[DFT-PBE] aluminum phosphate (AlPO4) (space group P2_1), +1.5% equibiaxial strain in (010): atomic volume = 16.7 Å³/atom; vs expt.: unstrained AlPO4 (P3121): volume = 12.89 Å³/atom (diffraction)
[vdW-DF] Ga2Ge2S5, 2D sheet, same cell size and shape as Sc2Ge2S5: EA = 5.55 eV
[DFT (r2SCAN)] HfTaZrN3 (space group P3m1): theoretical Eg = 0.00 eV
[DFT (LDA)] LuIn3 (space group Pm-3m) (remark: doubtful): mean Fermi velocity ⟨vF⟩ = 7.187 10⁵ m/s
[MACE-MPA-0+D3(BJ) (machine-learned potential)] SnSSe (space group P2/m): atomic volume = 23.8 Å³/atom
[PET-OMat-S (machine-learned potential)] titanium rhenium selenide TiReSe4 (space group P-6m2) (remark: doubtful: it includes the strain energy of another functional's geometry): formation energy from the elements = -0.55 eV atom⁻¹
[PBE+U] Rb2Li3FeO4 (space group Ibam): net spin moment = 0.50 μB per atom
[DFT-PBEsol] palladium (Pd) (space group Im-3m): atomic volume = 14.7 Å³/atom; vs expt.: Pd (Fm-3m): volume = 14.75 Å³/atom (diffraction)
[DFT-PBEsol] zirconium platinum silicide ZrPt3Si4 (space group Pm), +3% equibiaxial strain in (001): theoretical Eg = 0.00 eV
[rVV10] intermetallic Ba3Al2In2 (space group Immm): DOS within ~0.2 eV of EF = 1.091 states/eV per atom
[vdW-DF-cx] Sn2S2SeTe (space group P3m1) (remark: doubtful: it includes the strain energy of another functional's geometry): formation energy from the elements = -0.35 eV atom⁻¹
[DFT-PBEsol] Ga2AlNAs2 (space group Imm2): formation energy from the elements = -0.31 eV atom⁻¹
[PET-OMat-S (machine-learned potential)] Ga5AlP4As2 (space group Cm): formation energy from the elements = -0.41 eV atom⁻¹
[DFT (LDA)] Sc2SeTe2, 2D sheet (remark: doubtful): EA = 4.92 eV
[DFT-PBE] intermetallic MnFe2Ni3 (space group C2/m): DOS within ~0.4 eV of EF = 1.021 states/eV per atom, spin polarization near the Fermi level = 5.73 %, largest atomic spin magnetic moment = 2.737 Bohr magnetons
[DFT-PBEsol] SnO2 (space group P3121): frequency of the lowest Γ-point optical mode (negative values denote imaginary frequencies) = 96.18 cm-1
[DFT (LDA)] Si3Ge2Sn (space group P3m1) (remark: without LO-TO splitting): ω_max(Γ) = 470 cm-1
[DFT-PBEsol] rock-salt SnTe (space group Fm-3m): K0 = 47 GPa; vs expt.: bulk modulus = 42 GPa (NaCl type, mean cation polyhedral modulus, equals crystal's by symmetry)
[DFT-PBEsol] W2Mo5N7 (space group P-6m2), +2% biaxial strain in the (0001) plane: atomic volume = 10.3 Å³/atom
[DFT (LDA)] zirconium platinum selenide ZrPtSe4 (space group P2/c): theoretical Eg = 0.24 eV
[DFT (r2SCAN)] titanium molybdenum selenide TiMoSe4 (space group P-6m2), -1.5% [0001] uniaxial strain: DOS within ~0.2 eV of EF = 0.190 states/eV per atom
[SevenNet-l3i5 (machine-learned potential)] WMoSi2C4 (space group P3m1), ordered P3m1 structure with 10% unlike-atom pairs: atomic volume = 11.7 Å³/atom
[MACE-MPA-0 (machine-learned potential)] MgZnGeO4 (space group Imma), +1% [100] uniaxial strain: atomic volume = 11.0 Å³/atom
[PET-MAD-S 1.6 (machine-learned potential)] intermetallic TiNbAl6 (space group P4/mmm): atomic volume = 15.7 Å³/atom